Calculated properties

Within r²SCAN, Ba3ZrTi2O9 (Pmm2) is found to have a calculated band gap Eg of 2.57 eV.
Within HSE06, a sheet of HfMoSe2Te2 (remark: doubtful: differences from other cells or methods may come from unequal k-meshes, smearings or other settings) is found to have a net spin moment of 0.31 Bohr magnetons per atom.
FePtNi6 (P4/mmm) (ε_biax = +4.5% in the (001) plane, all other strains zero) was studied in PET-OMat-S (machine-learned potential), where its E_strained − E_unstrained equals 55.25 meV per atom and its avg. in-plane stress (+ = tension) equals 15.35 GPa.
Ba2FeVO6 (P4/mmm) was studied in CHGNet 0.3.0 (machine-learned potential), where its min. optical phonon freq. at Γ (imag. as negative) equals -272.4 cm^-1.
Within PBEsol, SnO (F-43m) is found to have an average volume per atom of 19.4 A^3/atom. As measured, SnO (P4/nmm) has a volume of 17.48 Å³/atom (diffraction).
Within PBEsol, Ba3HfTi2O9 (P4/mmm) (remark: doubtful) is found to have a hole conductivity effective mass (directional harmonic mean) of 1.239 m_e.
Li4Br3Cl (Pm-3m) was studied in PBE, where its formation energy from the elements equals -1.67 eV per atom.
ScLuO3 (P21/m) was studied in PBEsol, where its VRH shear modulus G equals 47.53 GPa, its VRH Young's modulus equals 128.9 GPa, its Poisson's ratio from the Hill-averaged bulk and shear moduli equals 0.356, its longitudinal sound velocity vl (polycrystalline) equals 5.309 km s⁻¹ and its shear sound speed (polycrystalline) equals 2.510 km s⁻¹.
Within PET-OMat-S (machine-learned potential), MnGaGe (P4/nmm) (+0.5% biaxial strain in the (100) plane) is found to have an average volume per atom of 15.2 A^3/atom.
TiW (Pm-3m) (uniaxial ε_[111] = +2.4%, ε⊥ = 0) was studied in PBE (remark: without LO-TO splitting), where its ω_max(Γ) equals 231 cm^-1.
Within r²SCAN, HgZn3S2Se2 (P3m1) is found to have a bulk modulus K of 65 GPa.
Within PBE, FeTi2CSn (P4/mmm) (in the unit cell of FeMn2CSn) is found to have an average nearest-neighbor distance ⟨dNN⟩ of 2.101 angstrom and an average Ti-site bond length (2 nearest neighbors) of 1.938 angstrom.
Ta2Nb3P5 (R-3m) was studied in r²SCAN, where its average volume per atom equals 16.3 A^3/atom.
Within PBE, δ-Pd2Al3 (ε_biax = +3% in the (11-20) plane, all other strains zero) is found to have a mean density of states in a window of roughly ±0.2 eV centred on EF of 0.243 states/eV per atom.
Within PBEsol, SrCd2As2 (P-3m1) (-2.4% (0001) biaxial strain) is found to have a lattice constant a of 4.335 angstrom, a c-axis lattice parameter of 7.464 angstrom, a crystallographic density Dx of 6.320 g cm⁻³, an average nearest-neighbor distance ⟨dNN⟩ of 2.756 angstrom, a shortest bond length from As to its first coordination sphere of 2.666 angstrom and a longest As bond length in the first coordination shell of 3.115 angstrom. Experiment gives unstrained SrCd2As2 (P-3m1) a = 4.46, c = 7.42 Å.
C15 TaV2 was studied in RPBE, where its mean density of states in a window of roughly ±0.2 eV centred on EF equals 1.417 states/eV per atom.
K2GeAs2 (Ibam) was studied in HSE06@PBE, where its calculated band gap Eg equals 1.53 eV.
Within LDA, Au2GaAlO4 (P-3m1) (remark: doubtful: the gap is so narrow that the bands may be crossed or inverted) is found to have a calculated minimum direct band gap of 1.745 eV.
ordered Ga0.5Al0.5P (P-4m2) (+0.75% uniaxial strain parallel to [001]) was studied in LDA, where its average volume per atom equals 20.1 A^3/atom.
Sc2Ta2GaAs (F222) (-0.8% (010) biaxial strain) was studied in PET-MAD-S 1.6 (machine-learned potential), where its average volume per atom equals 17.7 A^3/atom.
MnFePd6 (Fm-3m) was studied in PBE, where its elastic modulus C44 equals 91.76 GPa, its largest atomic spin magnetic moment equals 3.952 Bohr magnetons, its Poisson's ratio from the Hill-averaged bulk and shear moduli equals 0.325, its longitudinal sound velocity vl (polycrystalline) equals 4.853 km s⁻¹, its shear sound speed (polycrystalline) equals 2.473 km s⁻¹ and its Debye characteristic temperature from elastic data equals 335.3 K.
Within LDA, ordered Sn0.5GeSi1.5N4 (Pm) is found to have a hole conductivity effective mass (directional harmonic mean) of 1.198 m_e.
Within PET-OMat-S (machine-learned potential), SnAs (Fm-3m) (in the unit cell of SnSb) is found to have a VRH shear modulus G of 22.37 GPa, a VRH Young's modulus of 50.00 GPa, an elastic modulus C11 of 58.57 GPa, an elastic modulus C12 of 3.42 GPa, an elastic modulus C44 of 19.44 GPa and a Poisson's ratio from the Hill-averaged bulk and shear moduli of 0.118.
NiPd (P-3m1) was studied in LDA, where its mean density of states in a window of roughly ±0.2 eV centred on EF equals 2.052 states/eV per atom, its average Fermi velocity equals 1.914 10⁵ m/s, its spin polarization P close to the Fermi level equals -75.54 % and its largest atomic spin magnetic moment equals 0.795 Bohr magnetons.